DFT (PBE) gives Sr5Co5In (#187) a unit cell dimension a of 5.697 angstrom and a lattice constant c of 10.13 angstrom.
DFT (PBEsol) predicts that cinnabar-type HgTe (-2.25% [1-100] uniaxial strain) has a unit cell dimension a of 4.443 angstrom, a lattice constant c of 10.25 angstrom, a calculated density of 9.199 g/cc, a ⟨dNN⟩ of 2.746 angstrom, a distance from mercury to the closest atom in its first coordination shell of 2.745 angstrom and a d_max from Hg to its first coordination shell of 3.119 angstrom. Experimentally, unstrained HgTe (zincblende, F-43m) has a density of 8.12 g/cm³ (300 K).
DFT (PBEsol) gives LuNi5 (#191) (biaxial ε∥ = -2.4%, (11-20) plane) a unit cell dimension a of 4.702 angstrom, a lattice constant c of 3.804 angstrom, a calculated density of 10.45 g/cc, a ⟨dNN⟩ of 2.394 angstrom, a distance from nickel to the closest atom in its first coordination shell of 2.323 angstrom and a d_max from Ni to its first coordination shell of 2.432 angstrom. When unstrained LuNi5 (P6/mmm) is measured, a = 4.834, c = 3.969 Å (diffraction).
DFT (PBE) predicts that Na4B2O5 (#15) (biaxial ε∥ = +1%, (100) plane) has a unit cell dimension a of 10.62 angstrom, a length of lattice vector b of 8.149 angstrom, a lattice constant c of 6.474 angstrom, a calculated density of 2.444 g/cc, a ⟨dNN⟩ of 1.739 angstrom and a distance from oxygen to the closest atom in its first coordination shell of 1.371 angstrom. In the lab, Na4B2O5 (C2/c) shows a = 10.618, b = 8.015, c = 6.287 Å (on the paper's own axes).
DFT (PBEsol) predicts that Bi2WO6 (#41) (+0.8% [001] uniaxial strain) has a unit cell dimension a of 5.464 angstrom, a length of lattice vector b of 16.46 angstrom, a lattice constant c of 5.519 angstrom, a calculated density of 9.337 g/cc, a ⟨dNN⟩ of 1.996 angstrom and a distance from tungsten to the closest atom in its first coordination shell of 1.802 angstrom. Experiment gives Bi2WO6 (Aea2) a = 5.461 Å (nanostructure, powder XRD, on the paper's own axes). Experiment gives unstrained Bi2WO6 (Pca21) a density of 9.5 g/cm³.
DFT (PBE) gives ordered Ta0.5Nb0.5As0.375P0.625 (#6) (+0.8% [100] uniaxial strain) a unit cell dimension a of 6.841 angstrom, a length of lattice vector b of 3.377 angstrom, a lattice constant c of 11.51 angstrom, a calculated density of 9.209 g/cc, a ⟨dNN⟩ of 2.553 angstrom and a distance from tantalum to the closest atom in its first coordination shell of 2.518 angstrom.
DFT (PBEsol) predicts that ScBi2FeO6 (#146) (+1.5% [0001] uniaxial strain) (remark: not the ground state) has a unit cell dimension a of 5.627 angstrom, a lattice constant c of 14.28 angstrom, a calculated density of 7.821 g/cc, a ⟨dNN⟩ of 2.053 angstrom, a distance from iron to the closest atom in its first coordination shell of 1.950 angstrom and a d_max from Fe to its first coordination shell of 2.157 angstrom.
DFT (r2SCAN) predicts that Ba2HfRuO6 (#123) (remark: not the ground state) has a unit cell dimension a of 4.095 angstrom, a lattice constant c of 8.181 angstrom, a calculated density of 7.869 g/cc, a ⟨dNN⟩ of 2.196 angstrom, a distance from barium to the closest atom in its first coordination shell of 2.851 angstrom and a d_max from Ba to its first coordination shell of 2.938 angstrom.
DFT (PBEsol) predicts that Nb2O5 (Pmm2) (+0.8% biaxial strain in the (010) plane) has a unit cell dimension a of 3.838 angstrom, a length of lattice vector b of 7.277 angstrom, a lattice constant c of 6.234 angstrom, a calculated density of 5.071 g/cc, a ⟨dNN⟩ of 1.922 angstrom and a distance from oxygen to the closest atom in its first coordination shell of 1.885 angstrom. As measured, unstrained Nb2O5 (phase not stated) has a density of 4.47 g/cm³ (theoretical (fully dense)).
DFT (PBEsol) predicts that ordered Sn0.2Si0.8 (#8) (biaxial ε∥ = -1.2%, (001) plane) has a unit cell dimension a of 6.827 angstrom, a length of lattice vector b of 3.951 angstrom, a lattice constant c of 16.63 angstrom, a calculated density of 3.453 g/cc, a ⟨dNN⟩ of 2.385 angstrom and a distance from tin to the closest atom in its first coordination shell of 2.502 angstrom.
DFT (PBE) gives ordered Hf0.5Ti0.5O2 (#7) (biaxial ε∥ = +0.5%, (001) plane) a unit cell dimension a of 5.001 angstrom, a length of lattice vector b of 5.009 angstrom, a lattice constant c of 5.345 angstrom, a calculated density of 7.255 g/cc, a ⟨dNN⟩ of 1.928 angstrom and a distance from oxygen to the closest atom in its first coordination shell of 1.847 angstrom. Experimentally, unstrained Hf0.5Ti0.5O2 (Pbcn) has a density of 7.21 g/cm³.
PBE+U gives EuMnSi2O6 (C2/c) a unit cell dimension a of 10.14 angstrom, a length of lattice vector b of 9.525 angstrom, a lattice constant c of 5.359 angstrom and a lattice angle β of the conventional cell of 104.0 degrees.
DFT (PBE) gives ordered W0.5Mo0.5N (#164) (biaxial ε∥ = -1%, (0001) plane) a unit cell dimension a of 2.829 angstrom, a lattice constant c of 5.786 angstrom, a calculated density of 12.75 g/cc, a ⟨dNN⟩ of 2.180 angstrom, a distance from molybdenum to the closest atom in its first coordination shell of 2.186 angstrom and a d_max from Mo to its first coordination shell of 2.186 angstrom.
DFT (PBE) predicts that tetragonal K2SnBr6 (P4/mnc) (-2.4% biaxial strain in the (001) plane) has a unit cell dimension a of 7.369 angstrom, a lattice constant c of 11.46 angstrom, a calculated density of 3.608 g/cc, a ⟨dNN⟩ of 2.843 angstrom, a distance from tin to the closest atom in its first coordination shell of 2.640 angstrom and a d_max from Sn to its first coordination shell of 2.677 angstrom. Experimentally, unstrained K2SnBr6 (phase not stated) has a density of 3.783 g/cm³.
DFT (PBE) gives SrSnS3 (Amm2) (at 4.5 GPa) a unit cell dimension a of 5.180 angstrom, a length of lattice vector b of 7.403 angstrom, a lattice constant c of 6.182 angstrom, a calculated density of 4.238 g/cc, a ⟨dNN⟩ of 2.622 angstrom and a distance from tin to the closest atom in its first coordination shell of 2.498 angstrom.
DFT (PBEsol) predicts that Ti6SeS5 (#187) has a unit cell dimension a of 3.231 angstrom, a lattice constant c of 19.42 angstrom, a calculated density of 4.979 g/cc, a ⟨dNN⟩ of 2.458 angstrom, a distance from titanium to the closest atom in its first coordination shell of 2.440 angstrom and a d_max from Ti to its first coordination shell of 2.560 angstrom.
rev-vdW-DF2 gives B6N5P (#189) (at 3 gigapascals) a unit cell dimension a of 4.556 angstrom, a lattice constant c of 6.227 angstrom, a calculated density of 2.461 g/cc, a ⟨dNN⟩ of 1.493 angstrom, a distance from nitrogen to the closest atom in its first coordination shell of 1.419 angstrom and a d_max from N to its first coordination shell of 1.521 angstrom.
DFT (PBE) gives SnO2 (P3221) a unit cell dimension a of 5.466 angstrom, a lattice constant c of 6.381 angstrom, a calculated density of 4.547 g/cc and a ⟨dNN⟩ of 1.971 angstrom. In experiments on SnO2 (tetragonal, hexagonal or orthorhombic), the density is 6.95 g/cm³.
DFT (PBE) predicts that NaLaHf2O6 (#38) (Amm2 starting geometry) has a unit cell dimension a of 8.278 angstrom, a length of lattice vector b of 5.768 angstrom, a lattice constant c of 5.835 angstrom, a calculated density of 7.330 g/cc, a ⟨dNN⟩ of 2.141 angstrom and a shortest interatomic distance involving Hf of 2.033 angstrom.
DFT (PBEsol) predicts that PbAlGeH (P3m1) (+1.5% uniaxial strain along [0001]) has a unit cell dimension a of 4.212 angstrom, a lattice constant c of 4.812 angstrom, a calculated density of 6.913 g/cc, a ⟨dNN⟩ of 2.116 angstrom, a distance from hydrogen to the closest atom in its first coordination shell of 1.729 angstrom and a d_max from H to its first coordination shell of 1.729 angstrom.
DFT (PBEsol) predicts that B2 RuAl (Pm-3m) has a unit cell dimension a of 2.976 angstrom, a calculated density of 8.064 g/cc, a ⟨dNN⟩ of 2.578 angstrom, a distance from ruthenium to the closest atom in its first coordination shell of 2.578 angstrom and a d_max from Ru to its first coordination shell of 2.578 angstrom. When RuAl (Pm-3m) is measured, a = 2.992 Å (diffraction) and the density is 7.95 g/cm³ (B2).
DFT (PBE) predicts that ZrTiO4 (P21/m) has a unit cell dimension a of 5.353 angstrom, a length of lattice vector b of 3.444 angstrom, a lattice constant c of 7.427 angstrom, a calculated density of 5.059 g/cc, a ⟨dNN⟩ of 1.980 angstrom and a lattice angle β of the conventional cell of 103.2 degrees. In the lab, ZrTiO4 (orthorhombic, Pbcn) shows a density of 5.06 g/cm³.
DFT (PBE) gives Ta4MnP (#124) a unit cell dimension a of 6.156 angstrom and a lattice constant c of 5.071 angstrom.
DFT (PBEsol) gives Sr2TiSnO6 (#123) a unit cell dimension a of 5.622 angstrom, a lattice constant c of 3.994 angstrom, a calculated density of 5.759 g/cc and a ⟨dNN⟩ of 2.130 angstrom.
DFT (PBEsol) gives RbNiCl3 (#194) a unit cell dimension a of 6.875 angstrom, a lattice constant c of 5.811 angstrom, a calculated density of 3.497 g/cc, a ⟨dNN⟩ of 2.581 angstrom, a distance from nickel to the closest atom in its first coordination shell of 2.366 angstrom and a d_max from Ni to its first coordination shell of 2.366 angstrom. When RbNiCl3 (P63/mmc) is measured, a = 6.93, c = 5.89 Å (20 K, indexing of a neutron Laue pattern).
PBE+D3(BJ) predicts that Ag2CoGeO4 (#164) has a unit cell dimension a of 2.855 angstrom, a lattice constant c of 14.55 angstrom, a calculated density of 6.648 g/cc, a ⟨dNN⟩ of 2.013 angstrom, a distance from cobalt to the closest atom in its first coordination shell of 1.903 angstrom and a d_max from Co to its first coordination shell of 1.903 angstrom.
PBE+U gives Ba2RhCrO5 (#69) a unit cell dimension a of 8.105 angstrom, a length of lattice vector b of 8.306 angstrom and a lattice constant c of 16.61 angstrom.
DFT (PBE) gives Ta3Cr2Ga6 (Pmmn) a unit cell dimension a of 5.194 angstrom, a length of lattice vector b of 8.513 angstrom and a lattice constant c of 7.635 angstrom.
DFT (r2SCAN) gives WSiGe (#153) a unit cell dimension a of 4.690 angstrom, a lattice constant c of 6.699 angstrom, a calculated density of 11.11 g/cc, a ⟨dNN⟩ of 2.606 angstrom, a distance from tungsten to the closest atom in its first coordination shell of 2.608 angstrom and a d_max from W to its first coordination shell of 2.746 angstrom.
DFT (PBE) gives ScGaO3 (#8) a unit cell dimension a of 12.01 angstrom, a length of lattice vector b of 3.134 angstrom, a lattice constant c of 6.465 angstrom, a calculated density of 4.634 g/cc, a ⟨dNN⟩ of 1.965 angstrom and a lattice angle β of the conventional cell of 106.6 degrees.
DFT (PBEsol) gives SrHfBi2Sb4 (#123) (at 1 gigapascals) a unit cell dimension a of 5.148 angstrom, a lattice constant c of 8.073 angstrom, a calculated density of 9.090 g/cc, a ⟨dNN⟩ of 3.211 angstrom, a distance from bismuth to the closest atom in its first coordination shell of 3.148 angstrom and a d_max from Bi to its first coordination shell of 4.037 angstrom.
DFT (PBEsol) predicts that MnVAsP (#156) (at 1.5 gigapascals) has a unit cell dimension a of 3.171 angstrom, a lattice constant c of 6.099 angstrom, a calculated density of 6.621 g/cc and a ⟨dNN⟩ of 2.336 angstrom.